* rhombohedral GeSe, +2% biaxial strain in the (0001) plane, other dimensions held: PET-MAD-S 1.6 (machine-learned potential) (remark: doubtful: it relaxed to a cell whose proportions differ from the given one's by over 8%) total energy per atom referenced to zero strain 6.180 meV atom⁻¹, mean in-plane stress σ_∥ (positive = tensile) 1.991 GPa
* hexagonal Pd2Ge, +4.5% biaxial strain in the (10-10) plane, other dimensions held: PET-OMat-S (machine-learned potential) total energy per atom referenced to zero strain 51.69 meV atom⁻¹, mean in-plane stress σ_∥ (positive = tensile) 10.31 GPa
* PdAuSn8 (No. 21): PBE cell volume per atom 25.6 A^3/atom
* HfSnO4 (No. 51): PBEsol density 4.916 g/cm3, avg. NN distance r_NN 1.973 Å, a-axis lattice constant 4.000 Å, cell length b 6.456 Å, lattice parameter c 9.449 Å, average distance from the Sn site to its 5 nearest neighbors 2.013 Å
* Co6Cu (No. 166): PBEsol cell volume per atom 10.5 A^3/atom
* rutile TiO2 (No. 136), +1.8% shear strain between [110] and [001]: GFN1-xTB (tight binding) (remark: without LO-TO splitting) highest Γ-point phonon frequency 669 cm^-1; vs experiment: unstrained TiO2 (rutile, P42/mnm): highest zone-centre phonon = 826 cm⁻¹ (B2g, highest Raman-active mode)
* 4H-SiC: SCAN cell volume per atom 10.3 A^3/atom; vs experiment: SiC (R3m): volume = 10.35 Å³/atom (diffraction)
* Th3Pb2 (No. 127): r2SCAN+SOC E_f -0.46 eV atom⁻¹
* ordered In0.25Al0.75As (No. 215): GW (G0W0 from PBE) computed bandgap energy 1.87 eV
* Ag3Pd3Sb2 (No. 119): MACE-MPA-0 (machine-learned potential) lowest zone-centre optic mode frequency (negative when imaginary) 50.23 cm^-1
* Ti4CN2 (I4/mmm): SevenNet-0 (machine-learned potential) (remark: without LO-TO splitting) highest Γ-point phonon frequency 787 cm^-1
* InGaP2 (P3m1), +1% uniaxial strain along [11-20]: GW (G0W0 from PBE) computed bandgap energy 1.28 eV; vs experiment: InGaP2 (phase not stated): band gap = 1.83 eV (p-type)
* ZrTe2I2, sheet: r²SCAN ionization potential (IP) 5.59 eV
* ordered Hf0.5Ti0.5O2 (No. 115), at 12 GPa: HSE06 computed minimum direct band gap 4.087 eV
* InLiO (No. 123): RPBE cell volume per atom 14.6 A^3/atom
* MgZn6O7 (No. 12): MACE-MPA-0+D3(BJ) (machine-learned potential) (remark: without LO-TO splitting) highest Γ-point phonon frequency 519 cm^-1